Simulation summary

Crystal & Space group & Case & observed & Functional & Remark & Result \\
\hline
YCu$_4$Zn$_2$ (100) & I4/mmm & 12.7 Å film & - & DFT-HSE06 & - & N(E) within ~0.2 eV of E$_F$ 0.300 states/eV per atom \\
Zr$_3$Au$_3$Cu$_2$ (10-10) & P-62m & 11.9 Å film & - & r2SCAN+D3(BJ)-ATM & - & N(E) within ~0.2 eV of E$_F$ 0.882 states/eV per atom \\
La$_6$CSb$_2$ & - & (111)-oriented film, about 12 Å thick (on the ordered crystal's own axes), with Y for the outermost La & - & PBEsol+SOC & - & N(E) within ~0.2 eV of E$_F$ 1.131 states/eV per atom \\
BaBi$_2$O$_6$ (11-20) & P-31m & 11.2 Å film & - & DFT (LDA) & - & electron affinity χ 6.08 eV \\
Nb$_2$Mo$_2$S$_7$Se & P3m1 & Cl substituting for S (site 1 of 7), 1 in 21 & - & rev-vdW-DF2 & - & ΔE$_{sub}$ -0.73 eV \\
Y$_5$Ir$_3$ & Cc & Lu substituting for Y (5-fold site), 1 in 20 & - & DFT-r2SCAN & - & N(E) within ~0.4 eV of E$_F$ 0.659 states/eV per atom \\
scandium digermanide (100) & Cmcm & 5.8 Å film & bulk ScGe2 (Cmcm): band gap = 0 eV (a metal, no gap) & DFT (LDA) & - & theoretical energy gap 0.00 eV \\
InAlPAs & I2$_1$2$_1$2$_1$ & - & - & DFT-HSE06 & - & theoretical largest gap near E$_F$ 2.046 eV; theoretical gap between the highest occupied and lowest unoccupied levels 2.046 eV \\
Ni$_3$Zn$_4$ & P6$_3$/m & Au substituting for Zn (next to 9 Ni and 3 Zn), 1 in 16 & - & DFT-HSE06 & - & ΔE$_{sub}$ 0.66 eV \\
FeIrB (100) & Fdd2 & 8.4 Å film & - & r2SCAN+rVV10 & - & total magnetic moment per atom 0.99 μB per atom \\
Pt$_2$Ni$_3$ & Pm & - & - & DFT-r2SCAN & - & average distance d$_{avg}$ from Pt to the 12 nearest atoms 2.667 angstrom \\
Ir$_6$NiGa$_5$ (001) & Immm & 19.1 Å film & - & DFT-HSE06 & doubtful: it includes the strain energy of another functional's geometry & surface energy γ 1.68 J/m2 \\
FeB-type TiSi & Pnma & Mg substituting for Si, 6.25% Mg & - & DFT-r2SCAN & - & unit-cell edge length a 6.530 angstrom; b lattice parameter 3.657 angstrom; lattice parameter c 5.021 angstrom; mean distance between the dopant and its 9 nearest neighbours 2.679 angstrom; relative change in mean atomic volume 1.692 % \\
ScRhCu$_2$ & I4/mmm & - & - & HSEsol & - & N(E) within ~0.2 eV of E$_F$ 0.254 states/eV per atom; average Fermi velocity 6.229 10⁵ m/s \\
Ga$_6$AlAs$_4$Sb$_3$ & Cm & - & - & DFT-HSE06 & - & theoretical gap between the highest occupied and lowest unoccupied levels 0.132 eV \\
barium ruthenate & Imma & - & - & PBEsol+DMFT & - & largest paramagnetic-state d-shell local moment at long times 1.006 μ_B; maximum equal-time d-shell moment 1.760 μ_B; m*/m$_{band}$ 2.146 \\